Simulation summary

r2SCAN gives the (311) surface of PrEuPd4 (F-43m) a surface energy of 1.23 J m-2. r2SCAN gives PrMn2Ge2 (I4/mmm) (remark: 4f moments left out) a max. atomic moment of 3.67 μ_B, a μ_0M_s of 0.00 T, an unsigned degree of spin polarisation at E_F of 0.00 % and an energy advantage of parallel spin alignment over the best alternative arrangement of -81 meV per magnetic atom. Experiment gives it an ordered moment of 2.8 μB (for Mn, 2 K, neutron diffraction) and a saturation moment per atom of 1.18 μB (single crystal, 0 K, magnetization). r2SCAN predicts that LaGeS3 (P21/c) has an incompressibility of 48 GPa. DD-r²SCANH with spin-orbit coupling gives Nb3SI3Br4 (P3m1) a calculated band gap of 1.56 eV. the study of doping limits (r²SCAN, against HSE06's band edges) gives MgCd3S4 (P-43m) an n-type doping limit below the conduction band minimum of -0.67 eV and a p-type pinning energy relative to the VBM of 0.24 eV. r2SCAN predicts that Heusler Cu2HfAl (Fm-3m) has a D_calc of 9.45 g cm⁻³, a cohesive energy per atom of 4.79 eV atom⁻¹ and a DOS at E_F of 0.283 per eV per atom. DD-r²SCANH gives NOClF4 (I4cm) a DD-r2SCANH minimum direct gap minus fundamental gap of 0.00 eV. r2SCAN gives TaNiB (111) (Cmcm) (spin-paired calculation) a workfunction of 4.63 eV. r2SCAN gives EuAuHg2 (010) (Cmcm) a workfunction of 3.70 eV. DD-RSH-CAM with spin-orbit coupling gives MgZn3Te4 (I-42m) a calculated band gap of 2.61 eV. Experiment gives MgZn3Te4 (alloy, F-43m) a band gap of 2.4 eV (UV-vis-NIR transmittance). r2SCAN predicts that Gd(OH)2Cl (P21/m) has a max. atomic moment of 6.89 μ_B, a μ_0M_s of 0.00 T and an energy advantage of parallel spin alignment over the best alternative arrangement of -1 meV per magnetic atom. r2SCAN gives Ir4ZnGa3 (P4/mmm) a volume of 13.7 Å^3/atom.